Simulation summary

| formula | symmetry | system | method | remark | result | lab value |
|---|---|---|---|---|---|---|
| tetragonal magnesium cadmium oxide Mg$_6$CdO$_7$ | I4/mmm | - | HSE06 | - | calculated band gap 2.98 eV | - |
| monoclinic lead tin selenide PbSn$_5$Se$_6$ | C2/m | - | HSE06 | - | volume 27.4 Å³ per atom | - |
| monoclinic ZnSnAsSb | Cc | - | GGA-PBEsol | - | lowest optical phonon at the zone centre (negative if imaginary) 49.49 cm⁻¹ | - |
| corundum V2O3 | R-3c | -1% biaxial strain in the (11-20) plane | GGA-PBEsol | - | volume 9.3 Å³ per atom | unstrained V2O3 (R-3c): volume = 9.88 Å³/atom (diffraction) |
| tetragonal Sc-Ag-Al compound Sc$_3$AgAl$_2$ | P4/mmm | - | GGA-PBEsol | without LO-TO splitting | highest zone-center phonon frequency 289 cm⁻¹ | - |
| tetragonal Lu$_2$Hf$_2$O$_5$Se$_2$ | I4/mmm | - | GGA-PBEsol | - | volume 16.5 Å³ per atom | - |
| K3Mg2BiO6 | C2/m | - | MACE-MPA-0 (machine-learned potential) | without LO-TO splitting | highest zone-center phonon frequency 529 cm⁻¹ | - |
| triclinic KAgMgSeS | P$\bar{1}$ | - | GGA-PBEsol | without LO-TO splitting | highest zone-center phonon frequency 358 cm⁻¹ | - |
| rhombohedral CdGa$_4$P$_4$Se | R3m | +1% [0001] uniaxial strain, lateral dimensions fixed | DD-r2SCANH | - | calculated smallest direct gap 2.200 eV | - |
| orthorhombic Ba$_2$Zn$_4$AlGaGe$_2$ | Amm2 | - | r2SCAN+rVV10 | - | volume 21.5 Å³ per atom | - |
| rhombohedral GeSbSe$_3$ | R$\bar{3}$ | - | LDA | - | formation energy -0.22 eV per atom | - |
| trigonal gold boride AuB | P$\bar{3}$m1 | - | LAK | - | density of states within about 0.2 eV of the Fermi level 0.335 states/eV per atom; mean Fermi velocity 8.710 10⁵ m/s | - |
| V6Pd2CuAu | Amm2 | - | rev-vdW-DF2 | - | volume 14.0 Å³ per atom | - |
| orthorhombic zinc metatitanate | Cmc2$_1$ | - | SCAN+rVV10 | doubtful: it includes the strain energy of another functional's geometry | formation energy -2.70 eV per atom | ZnTiO3 (R-3): formation enthalpy = -309.1 kcal/mol (298 K) |
| tetragonal Cd-Ga compound CdGa$_2$ | I4$_1$/amd | - | GGA-PBEsol | - | density of states within about 0.4 eV of the Fermi level 0.388 states/eV per atom; highest zone-centre vibration of the computed cell 235.1 cm⁻¹ | - |
| Cu2MnGeSe4 | I-42m | - | PET-OMat-S (machine-learned potential) | - | formation energy -0.30 eV per atom | - |
| Sr2Fe2OS2H2 | I4/mmm | - | HSE06 | - | bulk modulus 66 GPa | - |
| rhombohedral Ba-Sr-Au-Zn compound BaSrAuZn | R3m | - | GGA-PBEsol | - | density of states within about 0.2 eV of the Fermi level 0.845 states/eV per atom; mean Fermi velocity 3.729 10⁵ m/s; shear modulus (Hill average) 7.66 GPa; Young's modulus (Hill average) 20.38 GPa; elastic constant C11 46.41 GPa; elastic constant C12 28.59 GPa | - |
| CdZn3Te3Se | Pmm2 | - | GGA-PBEsol | - | formation energy -0.43 eV per atom | - |
| monoclinic CsHBrI | Pm | - | LDA | - | formation energy -1.19 eV per atom | - |
| monoclinic Ru-Al compound Ru$_3$Al$_5$ | P2/m | - | vdW-DF2 | - | volume 17.1 Å³ per atom | - |
| cubic potassium sodium phosphide KNa$_2$P | Fm$\bar{3}$m | - | GGA-PBEsol | without LO-TO splitting | highest zone-center phonon frequency 168 cm⁻¹ | - |
| 2H-tungsten diselenide | - | - | DD-PBE0 | - | calculated band gap 1.36 eV | band gap = 1.2 eV (2H, bulk, indirect) |
| monoclinic Sn$_2$Pb$_2$S$_3$Se | Cm | - | GGA-PBEsol | - | volume 25.3 Å³ per atom | - |
| NbNiGe | F-43m | - | MACE-MPA-0 (machine-learned potential) | - | volume 15.8 Å³ per atom | - |
| orthorhombic Ga$_2$Al$_3$P$_4$As | Imm2 | +1.2% (010) biaxial strain | HSE06 | - | calculated band gap 2.12 eV | - |
| orthorhombic magnesium cadmium zinc sulfide MgCdZn$_2$S$_4$ | Amm2 | - | r2SCAN+D3(BJ)-ATM | without LO-TO splitting | highest zone-center phonon frequency 355 cm⁻¹ | - |
| Au2In2Se3S | Pm | - | HSE06+D3 | - | lowest optical phonon at the zone centre (negative if imaginary) 37.37 cm⁻¹ | - |
| cubic Mg$_3$NSb | Pm$\bar{3}$m | +1.6% (001) biaxial strain | GGA-PBEsol | - | energy relative to the unstrained cell 4.176 meV/atom; mean in-plane stress, positive in tension 2.514 GPa | - |
| InAg4Sn | C2/m | - | PET-OMat-S (machine-learned potential) | - | bulk modulus 69 GPa | - |
| tetragonal gallium aluminum phosphide GaAl$_2$P$_3$ | I$\bar{4}$m2 | +2.4% uniaxial strain parallel to [001] | HSE06 | - | calculated smallest direct gap 2.705 eV | - |
| Ti3V3C5N | P4/mmm | - | r²SCAN | - | formation energy -0.92 eV per atom | - |